DFT results

orthorhombic SnPb3SSe2Te in Pmmm; DFT-PBEsol; unit-cell parameter a: 4.291 Å; lattice constant b: 6.112 Å; length of lattice vector c: 8.600 Å
lead, (0001) thin film, ca. 12 Å thick, outermost lead exchanged for indium; PW91; work function Φ: 4.13 eV
orthorhombic Sn3SiGe2C2 in Cmm2; DFT-PBE; heat of formation: 0.55 eV atom⁻¹
orthorhombic BaAg2SnS4(001) surface in I222, 8.3 Å thick film; DFT-PBE; E_vac − E_VBM: 5.30 eV
GeP3 in R-3m; DFT-PBEsol; atomic volume: 17.1 Å³ per atom [experiment: volume = 17.81 Å³/atom (diffraction)]
rhombohedral Lu4IrCuZn2(10-10) surface in R-3m, 6.9 Å thick film; vdW-DF2; work function Φ: 2.97 eV
rhombohedral InAlPSb(11-20) surface in R3m, 8.5 Å thick film; DFT-PBE; E_vac − E_VBM: 4.91 eV
HgZn4Se3Te2 in R3m, (11-20) surface, 6.2 Å film; DFT (LDA); computed smallest direct gap: 1.716 eV